DFT results

| Crystal | Symmetry | System | Theory | Result | expt. |
|---|---|---|---|---|---|
| La2Co2Si | R-3m, rhombohedral | neutral La interstitial, 35 atoms per supercell | HISS | density of states within about 0.4 eV of the Fermi level 0.661 states/eV per atom | - |
| Ti3Ga5 | Pmmm, orthorhombic | - | GGA-PBEsol | density of states within about 0.4 eV of the Fermi level 0.525 states/eV per atom | - |
| Ba4SrSn3O12 | Im-3m, cubic | neutral vacant Ba site, 40 atoms per supercell | r²SCAN | density of states within about 0.4 eV of the Fermi level 0.861 states/eV per atom | - |
| ordered In1.5Ga1.5S4 | Imm2, orthorhombic | - | LDA | density of states within about 0.4 eV of the Fermi level 0.263 states/eV per atom | - |
| Sc6InS4 | P21/m, monoclinic | - | GGA-PBEsol | density of states within about 0.4 eV of the Fermi level 0.560 states/eV per atom | - |
| Mg2Er | P63/mmc, hexagonal | - | HSEsol | density of states within about 0.4 eV of the Fermi level 0.789 states/eV per atom; spin polarisation near the Fermi level 12.68 %; largest spin moment on one atom 3.184 μB | ordered moment 7.6 μB (for Er, 3.7 K, neutron powder diffraction) |
| NiCu2Al4 | I4/mmm, tetragonal | neutral Al on the Ni site, 28 atoms per supercell | GGA-PBEsol | density of states within about 0.4 eV of the Fermi level 0.267 states/eV per atom | - |
| Sc4Ga3Si | Pmm2, orthorhombic | Ge incorporated on the Si sublattice, 1/4 substitution | r²SCAN | density of states within about 0.4 eV of the Fermi level 0.667 states/eV per atom | - |